Hf3O (space group R-3c, No. 167) was studied in PW91, where its DOS at the Fermi level equals 0.267 states/eV per atom.

Within GGA-PBEsol, NiWTi2Si4 (space group Pm, No. 6) is found to have a cell volume per atom of 13.7 Å^3/atom.

Measurements on Ni0.5Pt0.5 (alloy, Fm-3m) find an ordered moment of 0.28 μB (for Ni, magnetic diffuse neutron scattering). Within GGA-PBE, NiPt (space group R-3m) is found to have a near-Fermi-level density of states (DOS, window half-width ≈ 0.2 eV) of 1.480 states/eV per atom, a Fermi velocity averaged over the Fermi surface of 3.245 10⁵ m/s, a spin polarisation of the electronic states near the Fermi level of -66.68 % and a largest atomic spin magnetic moment of 0.794 μ_B.

Pb2SSe (space group Fd-3m, No. 227) was studied in PET-OMAD-S (machine-learned potential), where its VRH shear modulus G equals 24.47 GPa, its Hill-averaged Young's modulus equals 63.21 GPa, its highest Γ-point phonon frequency of the simulation cell equals 181.1 1/cm, its energy relative to the P4/mmm ordering equals -8.177 meV/atom, its Poisson's ratio (Hill) equals 0.291 and its longitudinal sound velocity vl (polycrystalline) equals 3.211 km s⁻¹.

Within GGA-PBE, Ga2CuZr (space group P4/nmm, No. 129) (remark: doubtful: it includes the strain energy of another functional's geometry) is found to have a formation energy from the elements of -0.34 eV per atom.

Within GGA-PBEsol, In2BAsBi2 (space group P3m1, No. 156) (under 2 GPa) is found to have a near-Fermi-level density of states (DOS, window half-width ≈ 0.2 eV) of 0.187 states/eV per atom.

FeRuTi2O6 (space group R3, No. 146) (under uniaxial strain of -2.25% in the [11-20] direction) was studied in GGA-PBEsol, where its c-axis lattice parameter equals 14.54 Å, its mass density equals 6.073 g/cc, its mean nearest-neighbour distance equals 1.930 Å, its d_min(Ru–first shell) equals 2.026 Å, its longest Ru–neighbour distance in the first coordination sphere equals 2.089 Å and its ⟨ε⊥⟩ equals 0.968 %.

Measurements on Co3B (Fe3C type, Pnma) find a saturation moment per atom of 0.84 μB (bulk magnetic measurements). Co3B (space group P-3m1) was studied in GGA-PBEsol, where its net spin moment equals 0.74 Bohr magnetons per atom.

Ti2Hf3O10 (space group I4/mmm, No. 139) was studied in MACE-MPA-0 (machine-learned potential) (remark: without LO-TO splitting), where its highest optical phonon frequency at Γ equals 680 1/cm.

Within PBEsol+D3(BJ), BiInAg7Au (space group Pm, No. 6) (remark: doubtful: it includes the strain energy of another functional's geometry) is found to have a formation energy from the elements of 0.06 eV per atom.

Na2InPb (space group F-43m) was studied in SevenNet-l3i5 (machine-learned potential) (remark: without LO-TO splitting), where its highest optical phonon frequency at Γ equals 132 1/cm.

Cd2Pt (space group Fm-3m, No. 225) was studied in GGA-PBE, where its cell volume per atom equals 22.3 Å^3/atom.